{"compound": "AgTlTe", "space_group": "#62", "method": "DFT-r2SCAN", "ΔH_f [eV per atom]": -0.26, "measured": "formation enthalpy = -63.59 kJ/mol (298 K, EMF)"}
{"compound": "AgInTe2 (silver indium telluride)", "space_group": "#115", "method": "DFT-r2SCAN", "theoretical bandgap [eV]": 0.25, "measured": "AgInTe2 (I-42d): band gap = 1.0 eV (approximate)"}
{"compound": "GeP3", "space_group": "R-3m", "system": "(10-11) surface, 5.1 Å film", "method": "DFT-PBEsol", "E_vac − E_F [eV]": 4.16}
{"compound": "Ag3InS2", "space_group": "#72", "method": "LAK", "remark": "doubtful: it includes the strain energy of another functional's geometry", "ΔH_f [eV per atom]": -0.17}